DFT results

Calculations on Hf3Ti6CN2 in C2/m with HSE03 yield an electronic density of states near the Fermi level (within about 0.4 eV) of 0.482 states/eV per atom.
With r²SCAN+D3(BJ)-ATM, we obtain for ScTiB4 in P6/mmm (2:2 superlattice) an electronic density of states near the Fermi level (within about 0.4 eV) of 0.214 states/eV per atom.
Calculations on W10CuAg in Immm with GGA-PBEsol yield an electronic density of states near the Fermi level (within about 0.4 eV) of 0.859 states/eV per atom, a G_Hill of 70.03 GPa, a Hill Young's modulus EH of 194.0 GPa, a highest Gamma-point phonon wavenumber of the calculated cell of 207.6 cm⁻¹, a mixing energy relative to W5Ag and W5Cu in the Cmmm structure of -0.089 meV per atom and a νH of 0.385.
Calculations on RuIr2 in Cmcm (in the RuCu2 lattice) with r²SCAN-L yield an electronic density of states near the Fermi level (within about 0.4 eV) of 0.918 states/eV per atom.
With HSE, we obtain for LaPt2Ag2 in Fmmm an electronic density of states near the Fermi level (within about 0.4 eV) of 0.304 states/eV per atom.
With HISS, we obtain for Ti2Co3NiAl6 in I4mm (at 6 GPa) an electronic density of states near the Fermi level (within about 0.4 eV) of 0.271 states/eV per atom.
With GGA-PBEsol, we obtain for Sc4Ti2MgZnN2 in I4/mmm an electronic density of states near the Fermi level (within about 0.4 eV) of 0.700 states/eV per atom, a G_Hill of 88.83 GPa, a Hill Young's modulus EH of 213.9 GPa, a highest Gamma-point phonon wavenumber of the calculated cell of 546.0 cm⁻¹, a νH of 0.204 and a longitudinal sound speed in the polycrystalline material of 7.641 km s⁻¹.
Calculations on La4Pd3O8 in I4/mmm (+1.6% biaxial strain parallel to (001), zero out-of-plane strain) with r²SCAN+SOC yield an electronic density of states near the Fermi level (within about 0.4 eV) of 0.153 states/eV per atom.
In the lab, CoPt (P4/mmm) shows an ordered moment of 1.7 μB (for Co, on a powder). Calculations on CoPt in Pmma with rev-vdW-DF2 (remark: not the ground state) yield an electronic density of states near the Fermi level (within about 0.4 eV) of 1.538 states/eV per atom and a maximum site-projected spin moment of 1.863 μ_B.
With r²SCAN+rVV10, we obtain for Ta2NiIrPt2Zn2 in C222 an electronic density of states near the Fermi level (within about 0.4 eV) of 0.485 states/eV per atom.
With HSE, we obtain for NiPtAu2 in P2/m an electronic density of states near the Fermi level (within about 0.4 eV) of 0.297 states/eV per atom, a spin polarization near EF of -13.61 %, a maximum site-projected spin moment of 1.036 μ_B and a mixing energy relative to PtAu and NiAu in the R-3m structure of -57.70 meV per atom.
With GGA-PBEsol, we obtain for Ti3GaC in Pm-3m an electronic density of states near the Fermi level (within about 0.4 eV) of 0.649 states/eV per atom.
With LDA, we obtain for HfZrTa2V4Ge4 in I4mm an electronic density of states near the Fermi level (within about 0.4 eV) of 0.476 states/eV per atom.
With LDA, we obtain for ScTi2Fe3 in P4/mmm an electronic density of states near the Fermi level (within about 0.4 eV) of 0.880 states/eV per atom.
Calculations on Y2Ni8SnGe in Immm with mBEEF yield an electronic density of states near the Fermi level (within about 0.4 eV) of 0.688 states/eV per atom.
Calculations on Co2NiAl3 in P4/mmm with PBEsol+SOC yield an electronic density of states near the Fermi level (within about 0.4 eV) of 0.547 states/eV per atom.